[DFT (LDA)] ordered AlP₀.₅As₀.₅ (space group P4̄m2, no. 115), at 4 gigapascals: atomic volume = 20.4 Å^3/atom
[DFT-r2SCAN] copper aluminum diselenide (space group P4₂/m, no. 84) (remark: without LO-TO splitting): highest optical phonon frequency at Γ = 434 cm⁻¹
[MS-PBEl] Zr₂Pd (space group C2/m, no. 12): calculated bandgap energy = 0.00 eV
[TASK] CsAgSeF₆ (space group P312, no. 149): calculated bandgap energy = 4.84 eV
[PET-OMAD-S+D3(BJ) (machine-learned potential)] BaCdOTe (space group P6₃mc, no. 186): single-crystal elastic constant C44 = 24.08 GPa, ν (Hill average) = 0.320, polycrystalline longitudinal sound velocity = 3.470 km/s, polycrystalline transverse sound velocity = 1.787 km/s, ΘD (elastic) = 200.3 K
[MACE-MPA-0 (machine-learned potential)] ScAg₅ (space group P4/mmm, no. 123): single-crystal elastic constant C44 = 41.25 GPa, ν (Hill average) = 0.372
[DFT-HSE06] BaCaMg2In2 (space group P-3m1): lowest q = 0 optical phonon frequency ν_opt (minus sign if imaginary) = 57.48 cm⁻¹
[DFT-HSE06] Cu2HgSiSTe2Se (space group Cm), +2.4% shear strain between [001] and [010]: calculated bandgap energy = 1.08 eV
[DFT-r2SCAN] ordered Ga₀.₂Al₀.₈P (space group I4̄m2, no. 119): lowest q = 0 optical phonon frequency ν_opt (minus sign if imaginary) = 93.38 cm⁻¹, average lattice thermal conductivity at room temperature = 48.15 W/m·K, in-plane (⊥ c) lattice thermal conductivity at room temperature = 58.00 W/m·K, directionally averaged lattice thermal conductivity at room temperature without isotope scattering = 48.85 W/m·K
[rVV10] ordered InSe₂.₅S₀.₅ (space group P1, no. 1): lowest q = 0 optical phonon frequency ν_opt (minus sign if imaginary) = 34.54 cm⁻¹
[DFT-HSE06] ZnCo₂In (space group P4/mmm, no. 123): atomic volume = 13.1 Å^3/atom
[DFT-PBEsol] Ca₂La₂Rh (space group P4/mmm, no. 123): atomic volume = 35.0 Å^3/atom
[DFT-r2SCAN] ZrPdSi (space group Pnma, no. 62) (remark: without LO-TO splitting): highest optical phonon frequency at Γ = 360 cm⁻¹
[DFT-PBEsol] wurtzite zinc sulfide (space group P6₃mc, no. 186), shear strain of +4.5% between the [11̄00] and [0001] directions (remark: without LO-TO splitting): highest optical phonon frequency at Γ = 338 cm⁻¹; vs experimental value: unstrained ZnS (F-43m): highest zone-centre phonon = 277 cm⁻¹ (Raman scattering at room temperature)
[HSE03] Zr₄GaSiC₂ (space group P6̄m2, no. 187) (remark: without LO-TO splitting): highest optical phonon frequency at Γ = 575 cm⁻¹
[DFT-HSE06] LiRuAs (space group P6̄2m, no. 189) (remark: doubtful: it includes the strain energy of another functional's geometry): E_f = -0.52 eV atom⁻¹
[GFN1-xTB (tight binding)] ordered In₀.₂₅Al₀.₇₅P (space group Amm2, no. 38): atomic volume = 22.7 Å^3/atom
[DFT-r2SCAN] Cs2BaCl2Br2 (space group I4/mmm): E_f = -2.41 eV atom⁻¹
[DFT-r2SCAN] SrTa₂S₅O (space group Cm, no. 8): average distance between O and its 2 nearest neighbours = 1.973 Å, average distance between S and its 2 nearest neighbours = 2.444 Å
[G0W0+BSE] ordered AlI₀.₅Cl₀.₅Br₂ (space group P1, no. 1): lowest direct exciton binding energy = 1.120 eV, refractive index at 589 nm including excitonic effects = 2.002
[DFT-HSE06] K₄PdPtH₄ (space group Cmmm, no. 65) (remark: doubtful: it includes the strain energy of another functional's geometry): E_f = -0.35 eV atom⁻¹
[SevenNet-0 (machine-learned potential)] Ca2MgS3 (space group P-3m1): lowest q = 0 optical phonon frequency ν_opt (minus sign if imaginary) = 104.7 cm⁻¹
[DFT-r2SCAN] Zr₂InZn₆ (space group P6/mmm, no. 191): density of states N(E) averaged over approximately EF ± 0.2 eV = 0.425 states/eV per atom
[rVV10] rhombohedral aluminum carbide (space group R3̄m, no. 166), shear strain of +3.6% between the [0001] and [112̄0] directions: calculated bandgap energy = 1.37 eV; vs experimental value: unstrained Al4C3 (R-3m): band gap = 3.0 eV (approximate value)
[PET-OMat-S (machine-learned potential)] magnesium boron nitride (space group P6₃/mmc, no. 194): atomic volume = 12.7 Å^3/atom; vs experimental value: volume = 12.46 Å³/atom (diffraction)
[N12] ZrHfZn (space group I4mm, no. 107) (remark: without LO-TO splitting): highest optical phonon frequency at Γ = 186 cm⁻¹
[RPA@PBEsol] CoNiB₂ (space group Amm2, no. 38) (remark: doubtful: it includes the strain energy of another functional's geometry): E_f = -0.21 eV atom⁻¹
[DFT-HSE06] Mo₃Ni (space group Cmmm, no. 65): density of states N(E) averaged over approximately EF ± 0.2 eV = 0.636 states/eV per atom, average Fermi velocity = 5.722 10⁵ m/s
[DFT-r2SCAN] Ra₂SrWO₆ (space group C2/m, no. 12) (remark: doubtful): hole eff. mass (directional harmonic avg.) = 7.755 m_0
[DFT-HSE06] magnesium orthogermanate (space group Imma, no. 74), -1% [001] uniaxial strain (remark: without LO-TO splitting): highest optical phonon frequency at Γ = 815 cm⁻¹; vs experimental value: unstrained Mg2GeO4 (Fd-3m): highest zone-centre phonon = 777 cm⁻¹ (powder, Raman)
[DFT-PBEsol] PtSe (space group R3m, no. 160), +3% equibiaxial strain in (0001): calculated bandgap energy = 0.00 eV
[DFT-r2SCAN] RbLiTeBr₆ (space group P312, no. 149), using the RbLiTeCl₆ cell parameters: lowest q = 0 optical phonon frequency ν_opt (minus sign if imaginary) = 30.64 cm⁻¹, average high-frequency dielectric constant = 3.944, n∞ (orientational average) = 1.986, Δn (ne − no) = -0.205